Simulation summary

Calculations on rhombohedral CsScO₂ in R3̄m with OFR2 yield a hole effective mass mh* harmonically averaged over directions of 1.054 m₀.
Calculations on tetragonal Re₂S₂TeSe in P4̄m2 ((2,2) superlattice) with TASK yield a hole effective mass mh* harmonically averaged over directions of 0.421 m₀.
With GGA-PBEsol, we obtain for cubic Ba₂GaNbO₆ in Fm3̄m (remark: doubtful) a hole effective mass mh* harmonically averaged over directions of 1.278 m₀.
With GGA-PBEsol, we obtain for trigonal MgYCuAs₂ in P3m1 (remark: doubtful: the gap is so narrow that the bands may be inverted) a hole effective mass mh* harmonically averaged over directions of 0.200 m₀.
With GGA-PBEsol, we obtain for tetragonal LaLuV₂O₈ in I4̄m2 ((1,1) superlattice) (remark: doubtful) a hole effective mass mh* harmonically averaged over directions of 1.575 m₀.
With GGA-PBEsol, we obtain for monoclinic Ca₂MoSeO₈ in P2/c ((2,2) superlattice) a hole effective mass mh* harmonically averaged over directions of 2.260 m₀.
Calculations on monoclinic LiHg₂InSe₂S₂ in C2 ((1,1) superlattice) with AM05 yield a hole effective mass mh* harmonically averaged over directions of 0.266 m₀.
Calculations on LaBr2I in P21/m with HSE yield a hole effective mass mh* harmonically averaged over directions of 0.984 m₀.
With WC, we obtain for delafossite silver indium oxide in R3̄m (remark: doubtful: the gap is so narrow that the bands may be inverted) a hole effective mass mh* harmonically averaged over directions of 1.273 m₀.
With r²SCAN, we obtain for tetragonal Ba₂Sr₂SbBiO in I4mm ((1,1) superlattice) a hole effective mass mh* harmonically averaged over directions of 0.319 m₀.
Measurements on CuAlO2 (R-3m) find a hole mass of 0.9 m_e (delafossite 3R, single crystal, in the basal plane, 300 K, ARPES). With r²SCAN, we obtain for delafossite copper aluminum oxide in R3̄m (remark: doubtful: two programs disagree under PBEsol) a hole effective mass mh* harmonically averaged over directions of 2.476 m₀.
Calculations on NaLiPbGeBr6 in R3 with GGA-PBEsol yield a hole effective mass mh* harmonically averaged over directions of 0.602 m₀.
With mTASK, we obtain for monoclinic RuPSe in P2₁/c a hole effective mass mh* harmonically averaged over directions of 0.548 m₀.
Calculations on CaMgTaN3 in C2 with MS-B86bl yield a hole effective mass mh* harmonically averaged over directions of 0.553 m₀.
Calculations on monoclinic ZrTiGe₂O₈ in P2/c ((2,2) superlattice) with r²SCAN yield a hole effective mass mh* harmonically averaged over directions of 1.741 m₀.
Calculations on Mg4SSe3 in I-42m with GLLB-SC (remark: doubtful) yield a hole effective mass mh* harmonically averaged over directions of 0.687 m₀.
With r²SCAN, we obtain for CdSiAsP in P-4 (2 + 2 superlattice) a hole effective mass mh* harmonically averaged over directions of 0.242 m₀.
Calculations on monoclinic AgAlGaS₃Br in Pm ((2,2) superlattice) with AM05 yield a hole effective mass mh* harmonically averaged over directions of 0.926 m₀.
With r²SCAN, we obtain for orthorhombic Ca₂CdZnSe₂S₂ in Pmm2 ((1,1) superlattice) (remark: doubtful) a hole effective mass mh* harmonically averaged over directions of 1.969 m₀.
Calculations on orthorhombic MgSiAsP in I2₁2₁2₁ ((1,1) superlattice) with r²SCAN yield a hole effective mass mh* harmonically averaged over directions of 0.318 m₀.
With GGA-PBEsol, we obtain for rhombohedral Cs₂SnGeI₆ in R3m ((2,2) superlattice) (remark: doubtful: the gap is so narrow that the bands may be inverted) a hole effective mass mh* harmonically averaged over directions of 0.022 m₀.
With r²SCAN, we obtain for Sr2BiBr in R-3m a hole effective mass mh* harmonically averaged over directions of 0.410 m₀.
Calculations on Ba2SrMgSe4 in P2/m with GLLB-SC yield a hole effective mass mh* harmonically averaged over directions of 0.552 m₀.
With r²SCAN, we obtain for monoclinic Ba₂Mg₂BiSbH₂ in P2₁/m ((2,2) superlattice) a hole effective mass mh* harmonically averaged over directions of 0.367 m₀.